Crystal  Space group  Case  expt.  Theory  Remark  Result
Ga2AlSb3 (gallium aluminum antimonide)  I-4m2  shear strain of +0.75% between the [110] and [001] directions  -  optB88-vdW  -  energy relative to the unstrained cell 0.158 meV/atom; shear stress 0.237 GPa
ZrGeSi4N8  Pm  +1% uniaxial deformation along [001]  -  mBJ  -  calculated smallest direct gap 3.302 eV
MgCdSSe  Pmm2  -  -  r2SCAN meta-GGA  -  shear modulus (Hill average) 17.51 GPa; Young's modulus (Hill average) 47.48 GPa; Poisson's ratio (Hill average) 0.356; longitudinal speed of sound in a polycrystal 4.421 km/s; transverse speed of sound in a polycrystal 2.091 km/s
InGaO3 (indium gallium oxide)  R3c  -  InGaO3 (β-Ga2O3 type, C2/m): band gap 3.3 eV (approximate)  HSE06@PBE  -  calculated band gap 3.00 eV
IrCu3Al8 intermetallic  C2  -  -  DFT (PBE)  -  formation energy -0.30 eV/atom
L12 FeNi3  Pm-3m  -  FeNi3 (phase not stated): Debye temperature 400 K (calorimetric, approximate value, specific heat)  MACE-MPA-0 (machine-learned potential)  -  longitudinal speed of sound in a polycrystal 6.367 km/s; transverse speed of sound in a polycrystal 3.459 km/s; elastic Debye temperature 514.1 K
Hf4Fe6CoGe6 (hafnium iron cobalt germanide)  Im-3m  -  -  DFT (PBE)  -  magnetic moment 0.29 μB/atom
Ru2GaP (ruthenium gallium phosphide)  P2_1  -1% uniaxial deformation along [001]  -  MACE-MPA-0 (machine-learned potential)  -  energy relative to the unstrained cell 0.612 meV/atom; uniaxial stress, positive in tension -1.426 GPa
AgFeO2 (silver iron oxide)  R-3m  +3% uniaxial deformation along [1-100]  -  WC  -  density of states within about 0.2 eV of the Fermi level 0.753 states/eV per atom; mean Fermi velocity 1.270 10⁵ m/s; spin polarisation near the Fermi level -91.72 %; largest spin moment on one atom 0.973 μB
HfSnTi2O8 (hafnium tin titanium oxide)  P2  -  -  WC  -  calculated band gap 3.15 eV
Pb2TiRuO6 (lead titanium ruthenium oxide)  I4/m  -  -  SevenNet-l3i5 (machine-learned potential)  without LO-TO splitting  highest zone-center phonon 759 cm-1
Ni3CoGeSi3  Pm  in the unit cell of CoPt3GeSi3  -  DFT (PBEsol)  -  density of states within about 0.2 eV of the Fermi level 0.390 states/eV per atom
rocksalt GaN  -  -  -  r2SCAN meta-GGA  -  energy relative to the wurtzite structure 473.3 meV/atom
BaAlSi  P-6m2  -0.5% biaxial strain in the (0001) plane  -  AM05  -  calculated band gap 0.00 eV
BiSnBaNaO6  F-43m  -  -  DFT (PBE)  -  volume 14.8 Å³/atom
2H-AlP  -  -  AlP (F-43m): bulk modulus 95 GPa  DFT (PBE)  -  bulk modulus 83 GPa
CsLaMoO5 (cesium lanthanum molybdenum oxide)  P4/nmm  -  -  PET-MAD-S 1.6 (machine-learned potential)  -  elastic constant C44 2.68 GPa; Poisson's ratio (Hill average) 0.361
CuSeO4  Cmcm  -  -  SevenNet-l3i5 (machine-learned potential)  -  volume 12.7 Å³/atom
Ca2AlNbS6  R3  -  -  DFT (PBE)  -  density 2.740 g/cm³; mean distance to the nearest neighbour 2.459 Å; lattice constant a 6.427 Å; lattice constant c 19.94 Å; mean distance from the Ca site to its first shell of neighbours 2.814 Å
LiSbS2  P-3m1  -  -  B3LYP  -  calculated band gap 2.12 eV
AgLuOS  I-4m2  -  -  DFT (PBE)  -  density 7.765 g/cm³; lattice constant a 5.146 Å; mean distance from the Lu site to its first shell of neighbours 2.515 Å
Cs3Sr intermetallic  Pm-3m  -  -  DFT (PBEsol)  without LO-TO splitting  highest zone-center phonon 52 cm-1
Cr2CdS4 thiospinel  -  +2.25% biaxial strain parallel to (001), zero out-of-plane strain  unstrained Cr2CdS4 (spinel, Fd-3m): optical gap 1.6 eV (298 K)  DFT (PBE)  -  calculated band gap 0.62 eV
SbSI  Pnma  +2% biaxial strain parallel to (001), zero out-of-plane strain  unstrained SbSI (paraelectric orthorhombic Pnma): band gap 1.89 eV (single crystal, 300 K, optical absorption spectroscopy)  PBE+D3(BJ)  -  calculated band gap 1.56 eV
TaTiSi2 (tantalum titanium silicide)  Cmmm  in the unit cell of ZrTiSi2  -  DFT-LDA  -  density of states within about 0.2 eV of the Fermi level 0.597 states/eV per atom
TaWN2 (tantalum tungsten nitride)  P3m1  -  -  DFT (PBEsol)  -  density of states within about 0.2 eV of the Fermi level 0.620 states/eV per atom
W5GeSi9  Fmm2  -1% biaxial strain in the (001) plane  -  DFT (PBE)  -  volume 13.6 Å³/atom
Ru  -  P = 4 GPa  -  DFT (PBEsol)  without LO-TO splitting  highest zone-center phonon 275 cm-1
Sc3InAl2N6 (scandium indium aluminum nitride)  C2  -  -  PET-MAD-S 1.6 (machine-learned potential)  -  formation energy -1.51 eV/atom
O3-VNaS2  -  -  -  r2SCAN meta-GGA  doubtful: it includes the strain energy of another functional's geometry  formation energy -1.35 eV/atom
HgTe2I  Pmma  -  -  WC  -  density of states within about 0.2 eV of the Fermi level 0.455 states/eV per atom
HfMoTi2O8 (hafnium molybdenum titanium oxide)  C222  -  -  TPSS  -  magnetic moment 0.16 μB/atom